DFT results

[r²SCAN+rVV10] BaPtCdGa2 (I-4m2): computed electronic band gap = 0.00 eV
[SCAN] ordered AuIn0.5Ga0.5S2 (I-42m): computed electronic band gap = 0.00 eV
[MACE-MPA-0 (machine-learned potential)] ordered MgSe0.125Te0.875 (R3m) (remark: without LO-TO splitting): highest optical phonon frequency at Γ = 275 cm^-1
[r²SCAN+D3(BJ)] C6HI2N3O6 (C2) (remark: doubtful: it includes the strain energy of another functional's geometry): heat of formation = -0.01 eV atom⁻¹
[r²SCAN] YCuGa (C2/m), using the YAgGa cell parameters: K_0 = 52 GPa
[SCAN] MnO (Cm), external pressure of 8 GPa: magnetic moment = 0.00 μB per atom
[HSE06+D3(BJ)] BiVSe4 (C2/m): largest local magnetic moment (spin contribution) = 1.649 Bohr magnetons
[PET-OMat-S (machine-learned potential)] Ag2CuAu9 (C2/m): modulus of rigidity (Hill average) = 17.82 GPa, VRH-averaged elastic modulus E = 51.01 GPa, polycrystalline Poisson's ratio ν (Hill average) = 0.431, polycrystalline longitudinal elastic wave velocity v_l = 3.013 km s⁻¹, v_t (polycrystal) = 1.046 km s⁻¹, θ_D from the mean sound velocity = 136.5 K
[r²SCAN] BaCu3O4 (Cmmm), under uniaxial strain of -1.5% in the [100] direction (remark: doubtful: the cells may be in different spin or electronic states, so their differences needn't come from the stated change): volume = 14.9 A^3/atom [experimental value: unstrained BaCu3O4 (Cmmm): volume 14.97 Å³/atom (diffraction)]
[DFT-LDA] Li2TeCl6 (P-31m), P-31m ordered phase, 33% dissimilar pairs: ΔE relative to the P-31m ordered structure (67% unlike pairs) = 324.4 meV atom⁻¹
[AM05] Ba2CaOsO6 (I4/m) (remark: not the ground state; doubtful: the smearing may have much effect on the result): average DOS within approximately ±0.2 eV of the Fermi level = 0.648 states/eV per atom, spin polarization near the Fermi level = 24.60 %, largest local magnetic moment (spin contribution) = 0.488 Bohr magnetons
[r²SCAN] Mo2Rh3Co3 (Amm2): magnetic moment = 0.36 μB per atom
[HSE] MgGa2SnO6 (R3): computed direct band gap = 4.438 eV, directional harmonic mean hole mass ⟨1/m_h*⟩⁻¹ = 1.544 m₀, optical transition energy (median) = 11.51 eV
[rVV10] C6H6Br2N2O (P-1): heat of formation = -0.28 eV atom⁻¹
[DFT-LDA] HgAl2Te4 (P-42m): modulus of rigidity (Hill average) = 17.74 GPa, VRH-averaged elastic modulus E = 45.97 GPa, C11 = 54.79 GPa, C12 = 37.89 GPa, C13 = 26.35 GPa
[r²SCAN] AgAu3Pb (C2/c) (remark: doubtful: it relaxed to a cell whose proportions differ from the given one's by over 8%): average DOS within approximately ±0.2 eV of the Fermi level = 0.253 states/eV per atom
[HSE] B4NP2Sb (P3m1): computed electronic band gap = 0.00 eV
[PBEsol+DMFT] Mn4CuC2As (P-6m2), using the Mn4AuC2As cell parameters: maximum PM-phase persistent d-shell moment = 2.479 Bohr magnetons, max. instantaneous d moment = 2.929 Bohr magnetons
[GGA-PBEsol] shandite-type Co3Sn2S2, -1.5% equibiaxial strain in (10-10), other strain components zero (remark: doubtful: the smearing may have much effect on the result): magnetic moment = 0.13 μB per atom [experimental value: unstrained Co3Sn2S2 (shandite, R-3m): saturation moment per atom 0.12 μB (single crystal, 5 K, VSM hysteresis loop with fit)]
[r²SCAN+D3(BJ)] CH3Cl3Sn (Pnma), external pressure of 2 GPa (remark: doubtful): directional harmonic mean hole mass ⟨1/m_h*⟩⁻¹ = 1.208 m₀
[HSE] Cd4As3P5 (P1): heat of formation = -0.15 eV atom⁻¹
[HSEsol] wurtzite ZnTe, +3% equibiaxial strain in (11-20), other strain components zero: computed electronic band gap = 1.65 eV [experimental value: ZnTe (P63mc): band gap 2.3 eV (nanostructure, micro-photoluminescence of single nanowires at room temperature)]
[r²SCAN] MgGeSe3 (Pnma): optical transition energy (median) = 1.518 eV
[r²SCAN+D3(BJ)] C8H10P2 (P21/c), at 1 GPa (remark: doubtful): average electron effective mass = 1.62 m₀